F₆InV (Fm3̄m, #225), constrained to the LuVF₆ lattice / r2SCAN / mean distance to the closest neighbouring atom 1.983 Å / ⟨d⟩ from the In site to its 6 NNs 2.104 Å
C₁₄H₁₂N₂O₄ (P1̄, #2), at 1.5 GPa / PET-OMAD-S+D3(BJ) (machine-learned potential) / atomic volume 8.0 Å³/atom [experiment: C14H12N2O4 (P-1) at ambient pressure: volume = 9.71 Å³/atom (173 K, diffraction)]
Mg6S5Te (C2) / PBEsol / electron effective mass m* 0.26 m_0
Co₂Fe₃Ga₃ (R3m, #160), at 3 GPa / PBEsol / atomic volume 11.2 Å³/atom
Al₂In₃P₂Sb₃ (R3m, #160) / PBEsol / enthalpy of formation -0.13 eV atom⁻¹
W2V2S5Te3 (P3m1) / r²SCAN+D3(BJ) / enthalpy of formation -0.70 eV atom⁻¹
Se₅Sn₄Zn (R3̄m, #166) / PBEsol / calculated bandgap 0.00 eV
TiBr2Cl (Amm2), +1% biaxial strain in the (100) plane, other dimensions held / PBEsol+DMFT / calculated bandgap 0.00 eV
C₈MoSi₆Ti (R3m, #160) / r2SCAN / atomic volume 11.0 Å³/atom
Al₄IrRh₃ (P4/mmm, #123) / AM05 / electronic density of states near the Fermi level (within about 0.2 eV) 0.290 states/eV per atom
Pb2HfZrO6 (Fm-3m) / rSCAN (remark: doubtful: it includes the strain energy of another functional's geometry) / enthalpy of formation -2.78 eV atom⁻¹
CdO₇Si₂Zr (C2, #5), uniaxial strain ∥ [100]: -4.5% / PBEsol / calculated minimum direct band gap 3.776 eV